DFT results

## monoclinic Cr8Co6PdPt (P2/m, monoclinic)
SevenNet-l3i5 (machine-learned potential) results
remark: doubtful: it relaxed to a cell whose proportions differ from the given one's by over 8%; without LO-TO splitting
maximum zone-center phonon frequency (no LO-TO splitting): 317 cm⁻¹

## tetragonal FeNiAl2 (P4/mmm, tetragonal)
EAM (force field) results
remark: without LO-TO splitting
maximum zone-center phonon frequency (no LO-TO splitting): 277 cm⁻¹

## cubic CaGeSe2 (Fd-3m, cubic)
PET-OMat-S (machine-learned potential) results
remark: without LO-TO splitting
maximum zone-center phonon frequency (no LO-TO splitting): 223 cm⁻¹

## tetragonal SrEu4Ag5 (P4/mmm, tetragonal)
r²SCAN results
remark: without LO-TO splitting
maximum zone-center phonon frequency (no LO-TO splitting): 110 cm⁻¹

## tetragonal Zr4TaN4 (I4/m, tetragonal)
PET-OMAD-S (machine-learned potential) results
remark: without LO-TO splitting
maximum zone-center phonon frequency (no LO-TO splitting): 568 cm⁻¹

## tetragonal Au2AgSb (P4/mmm, tetragonal)
PET-MAD-S 1.6 (machine-learned potential) results
remark: without LO-TO splitting
maximum zone-center phonon frequency (no LO-TO splitting): 152 cm⁻¹

## orthorhombic Ta5WMo6 (Immm, orthorhombic)
SevenNet-l3i5 (machine-learned potential) results
remark: without LO-TO splitting
maximum zone-center phonon frequency (no LO-TO splitting): 198 cm⁻¹

## ScSiTe3 (P-31m)
rVV10 results
remark: without LO-TO splitting
maximum zone-center phonon frequency (no LO-TO splitting): 486 cm⁻¹

## orthorhombic CoIrPt4 (Cmmm, orthorhombic)
MACE-MPA-0 (machine-learned potential) results
remark: without LO-TO splitting
maximum zone-center phonon frequency (no LO-TO splitting): 185 cm⁻¹

## orthorhombic Fe4Co2PdNi (Amm2, orthorhombic)
PET-OMat-S (machine-learned potential) results
remark: without LO-TO splitting
maximum zone-center phonon frequency (no LO-TO splitting): 292 cm⁻¹

## orthorhombic C2H6Cl5TaTe (Cmc2_1, orthorhombic), at p = 2 GPa
r2SCAN+D3(BJ) results
remark: without LO-TO splitting
maximum zone-center phonon frequency (no LO-TO splitting): 3202 cm⁻¹

## tetragonal B4P3As (I-42m, tetragonal), under uniaxial strain of -3% in the [001] direction
GGA-PBEsol results
remark: without LO-TO splitting
maximum zone-center phonon frequency (no LO-TO splitting): 820 cm⁻¹

## trigonal Ag2CoAl3 (P3m1, trigonal)
EAM (force field) results
remark: doubtful: it relaxed to a cell whose proportions differ from the given one's by over 8%; without LO-TO splitting
maximum zone-center phonon frequency (no LO-TO splitting): 286 cm⁻¹

## tetragonal ordered Cd0.2Hg0.8S (I-4, tetragonal)
vdW-DF2 results
remark: without LO-TO splitting
maximum zone-center phonon frequency (no LO-TO splitting): 243 cm⁻¹

## orthorhombic carbon disulfide (CS2) (Pnma, orthorhombic), at p = 1.5 GPa
PBEsol+D3(BJ) results
remark: without LO-TO splitting
maximum zone-center phonon frequency (no LO-TO splitting): 1532 cm⁻¹
experimental value: CS2 (Cmce) at ambient pressure: highest zone-centre phonon 1530 cm⁻¹ (ATR infrared)

## tetragonal VPd5Si (P4/mmm, tetragonal)
GGA-PBEsol results
remark: without LO-TO splitting
maximum zone-center phonon frequency (no LO-TO splitting): 374 cm⁻¹

## orthorhombic CdZn5 (Cmmm, orthorhombic)
MACE-MPA-0 (machine-learned potential) results
remark: without LO-TO splitting
maximum zone-center phonon frequency (no LO-TO splitting): 137 cm⁻¹

## TiW2Al2 (P4/mbm)
HSE12 results
remark: without LO-TO splitting
maximum zone-center phonon frequency (no LO-TO splitting): 546 cm⁻¹

## tetragonal ordered Sn0.25Ge0.75 (P-4m2, tetragonal)
GGA-PBEsol results
remark: without LO-TO splitting
maximum zone-center phonon frequency (no LO-TO splitting): 254 cm⁻¹

## PdSiS (Pca21)
PET-OMat-S (machine-learned potential) results
remark: without LO-TO splitting
maximum zone-center phonon frequency (no LO-TO splitting): 429 cm⁻¹

## rhombohedral NaSc2SbO6 (R3, rhombohedral)
GGA-PBEsol results
remark: without LO-TO splitting
maximum zone-center phonon frequency (no LO-TO splitting): 672 cm⁻¹

## tetragonal Ta3Cd2 (I4/mmm, tetragonal)
MACE-MPA-0 (machine-learned potential) results
remark: doubtful: it relaxed to a cell whose proportions differ from the given one's by over 8%; without LO-TO splitting
maximum zone-center phonon frequency (no LO-TO splitting): 133 cm⁻¹

## tetragonal ordered Cd0.5Mg0.5O (I-42d, tetragonal)
SevenNet-0 (machine-learned potential) results
remark: without LO-TO splitting
maximum zone-center phonon frequency (no LO-TO splitting): 507 cm⁻¹

## Hf3Pt4 (I4/mmm)
PET-OMAD-S (machine-learned potential) results
remark: without LO-TO splitting
maximum zone-center phonon frequency (no LO-TO splitting): 160 cm⁻¹

## hexagonal HfIr6Ge6 (P6/mmm, hexagonal)
PET-OMat-S (machine-learned potential) results
remark: without LO-TO splitting
maximum zone-center phonon frequency (no LO-TO splitting): 285 cm⁻¹

## rhombohedral RaSrSTe (R3m, rhombohedral)
GGA-PBEsol results
remark: without LO-TO splitting
maximum zone-center phonon frequency (no LO-TO splitting): 175 cm⁻¹

## cubic V2MoFe (Fm-3m, cubic)
MACE-MPA-0 (machine-learned potential) results
remark: without LO-TO splitting
maximum zone-center phonon frequency (no LO-TO splitting): 256 cm⁻¹

## Ba2SrRuO6 (Fm-3m)
PET-OMat-S (machine-learned potential) results
remark: without LO-TO splitting
maximum zone-center phonon frequency (no LO-TO splitting): 719 cm⁻¹

## Sr4PdAg3 (R-3m)
PET-OMat-S (machine-learned potential) results
remark: without LO-TO splitting
maximum zone-center phonon frequency (no LO-TO splitting): 126 cm⁻¹

## orthorhombic Sr3SiH2 (Cmcm, orthorhombic)
GGA-PBEsol results
remark: without LO-TO splitting
maximum zone-center phonon frequency (no LO-TO splitting): 1006 cm⁻¹

## orthorhombic Os2BC3 (Fmm2, orthorhombic)
r²SCAN results
remark: without LO-TO splitting
maximum zone-center phonon frequency (no LO-TO splitting): 1373 cm⁻¹

## rhombohedral BaMgAgGa (R3m, rhombohedral)
PET-OMAD-S (machine-learned potential) results
remark: without LO-TO splitting
maximum zone-center phonon frequency (no LO-TO splitting): 263 cm⁻¹